Q: What does HSE06+D3 give for ordered Mg₀.₂Hg₀.₄Cd₀.₄Te [I-4m2]?
A: The calculated minimum direct band gap is 1.16 eV, the calculated E_gap with SO coupling is 0.87 eV, the mass per unit volume is 6.44 g/cc and the E_hull (compound itself excluded from the hull) is 17 meV atom⁻¹.

Q: What does HSE06 give for Sr5V3O12F [P63/m]?
A: The calculated minimum direct band gap is 5.70 eV.

Task: estimate the r2SCANh result for CuKSe [P6₃/mmc].
Answer: calculated minimum direct band gap 1.26 eV, calculated E_gap with SO coupling 1.24 eV, mass per unit volume 4.18 g/cc and E_hull (compound itself excluded from the hull) -12 meV atom⁻¹

Experiment gives O5V3 (P2/c) an optical gap of 0.62 eV (semiconducting low-temperature phase, single crystal, 296 K, direct-transition plot, approximate, reflectance) and a density of 4.73 g/cm³.
Task: estimate the HSE06 result for Magnéli phase O₅V₃ [P2/c].
Answer: calculated minimum direct band gap 2.03 eV, mass per unit volume 4.73 g/cc and E_hull (compound itself excluded from the hull) -9 meV atom⁻¹

Task: estimate the HSE06 result for HgO₆Sb₂ [P-31m].
Answer: calculated minimum direct band gap 2.88 eV and calculated E_gap with SO coupling 2.05 eV

Task: estimate the HSE06 result for Bi₄MgTe₇ [P-3m1].
Answer: calculated minimum direct band gap 0.98 eV and calculated E_gap with SO coupling 0.07 eV

Q: What does HSE06 give for In₂Mg₂Te₅ [C2]?
A: The calculated minimum direct band gap is 2.02 eV and the calculated E_gap with SO coupling is 1.76 eV.

Q: What does r²SCAN give for Ba3Sn2O7 [I4/mmm]?
A: The calculated minimum direct band gap is 2.92 eV.

When MoO6Sr2Zn (I4/m) is measured, the band gap is 2.7 eV (powder, diffuse reflectance).
Q: What does HSE06 give for double perovskite MoO₆Sr₂Zn [I4/m]?
A: The calculated minimum direct band gap is 3.82 eV and the calculated E_gap with SO coupling is 3.61 eV.

Task: estimate the HSE06 result for BaC₂O₂N₄·3H₂O [P2₁/c].
Answer: calculated minimum direct band gap 5.92 eV

Task: estimate the HSE06 result for AgInMgSe₃ [P-4].
Answer: calculated minimum direct band gap 1.61 eV and calculated E_gap with SO coupling 1.53 eV

Task: estimate the HSE06 result for AlAs₂K₂Na [Ibam].
Answer: calculated minimum direct band gap 2.08 eV

Task: estimate the r²SCAN result for CaFeLaNiO₆ [Pc].
Answer: calculated minimum direct band gap 0.71 eV and calculated E_gap with SO coupling 0.22 eV

Q: What does HSE06 give for Ga₂O₅Sr₂ [Pbca]?
A: The calculated minimum direct band gap is 4.82 eV and the calculated E_gap with SO coupling is 4.82 eV.

Task: estimate the HSE06 result for LaOS [Cmce].
Answer: calculated minimum direct band gap 3.08 eV

Measurements on Cu2MgSnS4 (I-4) find a band gap of 1.55 eV (film, optical absorption).
Task: estimate the HSE06 result for Cu2MgSnS4 [I-4].
Answer: calculated minimum direct band gap 1.51 eV and calculated E_gap with SO coupling 1.50 eV

In the lab, SnSe0.25S0.75 (alloy, orthorhombic, Pnma) shows a smallest direct gap of 1.2 eV (film, UV-Vis transmission).
Q: What does HSE06 give for ordered SnSe₀.₂₅S₀.₇₅ [Pm]?
A: The calculated minimum direct band gap is 1.44 eV and the calculated E_gap with SO coupling is 1.00 eV.

Experimentally, Pb2WO5 (C2/c) has a band gap of 3.4 eV (powder, UV/Vis reflectance edge).
Q: What does r2SCAN+rVV10 give for Pb2WO5 [C2/m]?
A: The calculated minimum direct band gap is 3.50 eV.

Q: What does HSE06 give for BeO₄Zn₃ [I-42m]?
A: The calculated minimum direct band gap is 3.42 eV.

Task: estimate the HSE06 result for C6H12O [Pc].
Answer: calculated minimum direct band gap 7.23 eV

Q: What does HSE06 give for PbY2I2 [R-3m]?
A: The calculated minimum direct band gap is 0.98 eV.

Q: What does HSE06 give for ordered Rb₀.₅Li₀.₅NdMo₂O₈ [C2/c] (remark: 4f levels left out)?
A: The calculated minimum direct band gap is 4.83 eV.

Q: What does HSE06 give for ordered GaSb₀.₂₅P₀.₇₅ [Amm2]?
A: The calculated minimum direct band gap is 0.86 eV and the calculated E_gap with SO coupling is 0.79 eV.

Experimentally, AlCuSe4Sn (tetragonal) has a band gap of 1.9 eV.
Task: estimate the HSE06 result for AlCuSe₄Sn [I-4].
Answer: calculated minimum direct band gap 1.58 eV and calculated E_gap with SO coupling 1.51 eV